{"formula": "LaSr3P3", "sg": "P213", "xc": "r²SCAN and r²SCAN+rVV10", "highest polar longitudinal frequency [cm-1]": 297}
{"formula": "W3MoTe6Se2", "sg": "P-6m2", "case": "at 600 K", "xc": "r²SCAN+rVV10", "frequency below which heat is carried (50%) [cm-1]": 50, "frequency below which heat is carried (90%) [cm-1]": 96}
{"formula": "MgF2", "sg": "Pa-3", "xc": "r²SCAN", "mean phonon frequency (Mg) [cm-1]": 326, "mean phonon frequency (F) [cm-1]": 319}
{"formula": "cubic double perovskite TaScBa2O6", "case": "conduction-band electrons", "xc": "HSE06 with spin–orbit coupling", "Seebeck coefficient at 300 K (doping 1e+18 per cm³) [μV/K]": -528, "Seebeck coefficient at 300 K (doping 1e+19 per cm³) [μV/K]": -332, "Seebeck coefficient at 300 K (doping 1e+20 per cm³) [μV/K]": -161, "Seebeck coefficient at 300 K (doping 1e+21 per cm³) [μV/K]": -63}
{"formula": "TlNaO2", "sg": "R-3m", "case": "holes", "xc": "r²SCAN with spin–orbit coupling", "remark": "The undoped crystal's own electrons and holes change the coefficient by 10 μV/K or more up to 10¹⁹ per cm³ at 900 K, and the second set's often at heavier doping and lower temperature too. Those values hang on the gap, and on giving electrons and holes the same relaxation time. r2SCAN usually makes a gap too narrow. HSE06 gives these bands a gap of 1.80 eV", "Seebeck coefficient at 300 K (doping 1e+18 per cm³) [μV/K]": 648, "Seebeck coefficient at 300 K (doping 1e+19 per cm³) [μV/K]": 453, "Seebeck coefficient at 300 K (doping 1e+20 per cm³) [μV/K]": 277, "Seebeck coefficient at 300 K (doping 1e+21 per cm³) [μV/K]": 177}
{"formula": "CsRbCa2Bi2", "sg": "P4mm", "xc": "r²SCAN+rVV10", "highest phonon frequency [cm-1]": 220, "mean phonon frequency [cm-1]": 91, "Debye temperature of the mean phonon frequency [K]": 175, "widest phonon gap [cm-1]": 43, "zero point energy [meV/atom]": 17.0, "isochoric specific heat at 298 K [J/(g K)]": 0.204}
{"formula": "TiCu4Se4", "sg": "I-42m", "case": "conduction-band electrons", "xc": "r²SCAN with spin–orbit coupling", "remark": "The undoped crystal's own electrons and holes change the coefficient by 10 μV/K or more up to 10¹⁸ per cm³ at 900 K, and the second set's often at heavier doping and lower temperature too. Those values hang on the gap, and on giving electrons and holes the same relaxation time. r2SCAN usually makes a gap too narrow. HSE06 gives these bands a gap of 2.05 eV", "Seebeck coefficient at 600 K (doping 1e+18 per cm³) [μV/K]": -719, "Seebeck coefficient at 600 K (doping 1e+19 per cm³) [μV/K]": -521, "Seebeck coefficient at 600 K (doping 1e+20 per cm³) [μV/K]": -325, "Seebeck coefficient at 600 K (doping 1e+21 per cm³) [μV/K]": -152}
{"formula": "PdF4", "sg": "Fdd2", "xc": "r²SCAN", "static dielectric constant": 4.9}
{"formula": "Ta2Se", "sg": "P4/nmm", "case": "temp. 300 K", "xc": "r²SCAN+rVV10", "frequency below which heat is carried (50%) [cm-1]": 74, "frequency below which heat is carried (90%) [cm-1]": 149}
{"formula": "ScBiTeO6", "sg": "P-31c", "case": "temp. 300 K", "xc": "r²SCAN", "lattice thermal conductivity [W/(m K)]": 3.6, "isotopically pure lattice thermal conductivity [W/(m K)]": 3.6, "lattice thermal conductivity in 100 nm grains [W/(m K)]": 2.8, "lattice thermal diffusivity [mm²/s]": 1.5, "isochoric heat capacity [MJ/(m³ K)]": 2.35, "heat capacity weighted anharmonic linewidth percent of frequency": 1.9}
{"formula": "TeS2", "sg": "C2", "xc": "r²SCAN and r²SCAN+rVV10", "electronic permittivity": 8.96, "ionic permittivity": 1.93, "refractive index": 2.99, "birefringence": 0.907, "reflectance below the gap": 0.249, "electronic polarisability [Å³ per formula unit]": 14.0}
{"formula": "ZnCd2Se2S", "sg": "Cmc21", "case": "holes", "xc": "HSE06 with spin–orbit coupling", "highest power factor over relaxation time (300 K) [×10¹⁰ W/(m K² s)]": 5.6, "highest power factor over relaxation time (600 K) [×10¹⁰ W/(m K² s)]": 17, "highest power factor over relaxation time (900 K) [×10¹⁰ W/(m K² s)]": 32}
{"formula": "Al5C3N", "sg": "P63/mmc", "xc": "r²SCAN with spin–orbit coupling", "undoped conductivity over relaxation time (900 K) [×10¹⁸ per Ω m s]": 0.00017}
{"formula": "MnGe", "sg": "P213", "xc": "r²SCAN", "highest mode slope [cm-1/GPa]": 6.1, "highest mode Gruneisen parameter": 1.75, "least Gruneisen parameter of modes from 50 cm-1": 1.75, "bulk modulus [GPa]": 77, "experimental value": "bulk modulus 106 GPa (cubic B20, powder, neutron diffraction under pressure)"}
{"formula": "orthorhombic perovskite VCaO3", "case": "Ca 2p XPS peak, reference: calcium, in space group 225", "xc": "r²SCAN", "binding energy from the Fermi level [eV]": 345.30, "binding energy shift [eV]": -0.90, "initial state part of the shift [eV]": -2.73, "screening part of the shift [eV]": 1.83}
{"formula": "BaN3Cl", "sg": "P21/m", "xc": "r²SCAN", "rms displacement at 298 K (Ba, a) [Å]": 0.102, "rms displacement at 298 K (Ba, b) [Å]": 0.103, "rms displacement at 298 K (Ba, c) [Å]": 0.110, "rms displacement at 298 K (N, a) [Å]": 0.109, "rms displacement at 298 K (N, b) [Å]": 0.131, "rms displacement at 298 K (N, c) [Å]": 0.136}
{"formula": "SrPtIn", "sg": "Pnma", "xc": "r²SCAN", "remark": "without LO-TO splitting", "highest zone-center phonon [cm⁻¹]": 154}
{"formula": "K2NiFe(CN)6", "sg": "Fm-3m", "xc": "r²SCAN", "remark": "has imaginary modes; without LO-TO splitting", "highest zone-center phonon [cm⁻¹]": 2206}
{"formula": "scheelite-type MoSrO4", "sg": "I41/a", "xc": "HSE", "electronic permittivity": 3.33, "refractive index": 1.83, "birefringence": 0.001, "reflectance below the gap": 0.085, "electronic polarisability [Å³ per formula unit]": 9.16, "experimental value": "refractive index 1.94 (scheelite, single crystal)"}
{"formula": "SnAu2BaSe3S", "sg": "P1", "case": "conduction-band electrons", "xc": "r²SCAN with spin–orbit coupling", "remark": "The undoped crystal's own electrons and holes change the coefficient by 10 μV/K or more up to 10¹⁸ per cm³ at 900 K, and the second set's often at heavier doping and lower temperature too. Those values hang on the gap, and on giving electrons and holes the same relaxation time. r2SCAN usually makes a gap too narrow. HSE06 gives these bands a gap of 1.29 eV", "Seebeck coefficient at 900 K (doping 1e+18 per cm³) [μV/K]": -484, "Seebeck coefficient at 900 K (doping 1e+19 per cm³) [μV/K]": -447, "Seebeck coefficient at 900 K (doping 1e+20 per cm³) [μV/K]": -263, "Seebeck coefficient at 900 K (doping 1e+21 per cm³) [μV/K]": -108}
{"formula": "Sr6Se5S", "sg": "C2/m", "case": "S 2p core level, reference: 2H-TaS2, in space group 194", "xc": "r²SCAN", "binding energy from the valence band top [eV]": 159.98, "binding energy shift [eV]": -0.83, "initial state part of the shift [eV]": -1.77, "screening part of the shift [eV]": 0.94}
{"formula": "lautite (CuAsS)", "case": "conduction-band electrons", "xc": "HSE06 with spin–orbit coupling", "Seebeck coefficient at 300 K (doping 1e+18 per cm³) [μV/K]": -443, "Seebeck coefficient at 300 K (doping 1e+19 per cm³) [μV/K]": -258, "Seebeck coefficient at 300 K (doping 1e+20 per cm³) [μV/K]": -132, "Seebeck coefficient at 300 K (doping 1e+21 per cm³) [μV/K]": -35}
{"formula": "aeschynite-type WCrYO6", "xc": "r²SCAN+U", "rms displacement along one axis at 0 K (Y) [Å]": 0.034, "rms displacement along one axis at 0 K (Cr) [Å]": 0.035, "rms displacement along one axis at 0 K (W) [Å]": 0.025, "rms displacement along one axis at 0 K (O) [Å]": 0.052}
{"formula": "Ca2SrTe3", "sg": "Immm", "case": "conduction-band electrons", "xc": "r²SCAN with spin–orbit coupling", "Seebeck coefficient at 300 K (doping 1e+18 per cm³) [μV/K]": -485, "Seebeck coefficient at 300 K (doping 1e+19 per cm³) [μV/K]": -290, "Seebeck coefficient at 300 K (doping 1e+20 per cm³) [μV/K]": -117, "Seebeck coefficient at 300 K (doping 1e+21 per cm³) [μV/K]": -30}
{"formula": "TiAl10Ba3O20", "sg": "C2/m", "case": "temp. 300 K", "xc": "r²SCAN", "lattice thermal conductivity within one 100 nm grain (a) [W/(m K)]": 2.9, "lattice thermal conductivity within one 100 nm grain (b) [W/(m K)]": 2.4, "lattice thermal conductivity within one 100 nm grain (c) [W/(m K)]": 3.4}
{"formula": "Ge4SeS3", "sg": "P-1", "case": "holes", "xc": "r²SCAN with spin–orbit coupling", "remark": "The undoped crystal's own electrons and holes change the coefficient by 10 μV/K or more up to 10¹⁸ per cm³ at 900 K, and the second set's often at heavier doping and lower temperature too. Those values hang on the gap, and on giving electrons and holes the same relaxation time. r2SCAN usually makes a gap too narrow. HSE06 gives these bands a gap of 1.60 eV", "Seebeck coefficient at 300 K (doping 1e+18 per cm³) [μV/K]": 520, "Seebeck coefficient at 300 K (doping 1e+19 per cm³) [μV/K]": 323, "Seebeck coefficient at 300 K (doping 1e+20 per cm³) [μV/K]": 146, "Seebeck coefficient at 300 K (doping 1e+21 per cm³) [μV/K]": 63}
{"formula": "TiHf2O6", "sg": "P42/mnm", "case": "temp. 300 K", "xc": "r²SCAN", "cubic forces at classical thermal displacements percent of harmonic": 14, "four phonon percent of heat carrying phonons scattering": 12, "tunnelling percent of conductivity": 8}
{"formula": "Cs3BP2", "sg": "C2/c", "xc": "r²SCAN+rVV10", "highest phonon frequency [cm-1]": 1169, "highest longitudinal phonon frequency at gamma [cm-1]": 1169, "mean phonon frequency [cm-1]": 190, "Debye temperature of the mean phonon frequency [K]": 365, "widest phonon gap [cm-1]": 632, "zero point energy [meV/atom]": 35.4}
{"formula": "NiGeO2", "sg": "P1", "xc": "r²SCAN+U and HSE06", "largest shear thickness coupling k2 [%]": 31.4, "largest clamped film e31f [C/m²]": 3.12, "largest harvesting figure [GPa]": 41.9}
{"formula": "CaBi2Se4", "sg": "R-3m", "xc": "r²SCAN+rVV10 and r²SCAN", "strongest Raman line [cm-1]": 54, "strongest Raman line percent of area": 33, "strongest Raman line efficiency [×10⁻⁹ per cm per sr]": 12000, "total Raman efficiency [×10⁻⁹ per cm per sr]": 37000, "mean electronic permittivity": 10.39}
{"formula": "SnAg2BaSeS3", "sg": "P1", "xc": "r²SCAN and r²SCAN+rVV10", "highest polar longitudinal frequency [cm-1]": 367}
{"formula": "rocksalt GaN", "case": "temp. 300 K", "xc": "r²SCAN", "frequency below which heat is carried (50%) [cm-1]": 99, "frequency below which heat is carried (90%) [cm-1]": 344}